Computed values

Compound & Symmetry & Method & Computed band gap E$_g$ [eV] & experimental value \\
\hline
GaAlO$_3$ & R32, no. 155 & HSE06 hybrid DFT & 6.03 & GaAlO3 (alloy, R-3c): band gap 6.45 eV (film, XPS energy-loss onset) \\
MnPdPt$_2$O$_6$ & R3, no. 146 & r²SCAN+U & 1.05 & - \\
BaSnGe & Pnma, no. 62 & HSE06 hybrid DFT & 0.57 & - \\
Fe$_2$WO$_5$ & Cc, no. 9 & r²SCAN+U & 1.60 & - \\
Sc$_2$Ti$_5$O$_{13}$ & P-1, no. 2 & r2SCAN meta-GGA & 2.62 & - \\
Li$_3$LaI$_6$ & C2/m, no. 12 & HSE06 hybrid DFT & 4.06 & - \\
TlBa$_2$NbO$_6$ & I4/m, no. 87 & HSE06 hybrid DFT & 3.64 & - \\
AlSiCN & Pmn2$_1$, no. 31 & r2SCAN meta-GGA & 3.15 & - \\
MgNb$_6$O$_{16}$ & Cm, no. 8 & HSE06 hybrid DFT & 3.80 & - \\
Ag$_2$PdWS$_4$ & P-42m, no. 111 & HSE06 hybrid DFT & 1.56 & - \\
BeSiB$_2$N$_4$ & I-42m, no. 121 & r2SCAN meta-GGA & 4.19 & - \\
CuAlS$_2$ & P2$_1$, no. 4 & HSE06 hybrid DFT & 3.20 & CuAlS2 (chalcopyrite): band gap 3.5 eV (approximate) \\
Zn2In2RhVO9 & Cm & HSE06 hybrid DFT & 2.70 & - \\
Mg$_5$SeS$_4$ & I4/mmm, no. 139 & r2SCAN meta-GGA & 3.22 & - \\
Mg$_8$TiSn$_7$N$_{16}$ & R-3m, no. 166 & HSE06 hybrid DFT & 2.90 & - \\
BiAuP$_2$S$_6$ & R3, no. 146 & G0W0 with spin-orbit coupling & 2.43 & - \\
KInSe2 & Pbca & HSE06 hybrid DFT & 2.47 & KInSe2 (C2/c): band gap 2.71 eV (film, UV/visible spectroscopy) \\
half-Heusler TiNiGe & - & DFT (PBEsol) & 0.67 & - \\
mullite-type Bi$_2$Ga$_4$O$_9$ & - & HSE06 hybrid DFT & 4.24 & band gap 2.75 eV (powder) \\
LiCu$_2$VSe$_4$ & P-42m, no. 111 & DD-RSH-CAM with spin-orbit coupling & 2.39 & - \\
BeWN2 & R3m & r2SCAN meta-GGA & 1.37 & - \\
Ge4Si5O18 & C2 & HSE06 hybrid DFT & 5.89 & - \\
Ga(IO3)3 & P63 & HSE06+D3 & 4.96 & band gap 3.94 eV (powder, optical measurement) \\
Cu2O & Fd-3m & HSE06 hybrid DFT & 2.65 & Cu2O (Pn-3m): band gap 2.1 eV (298 K) \\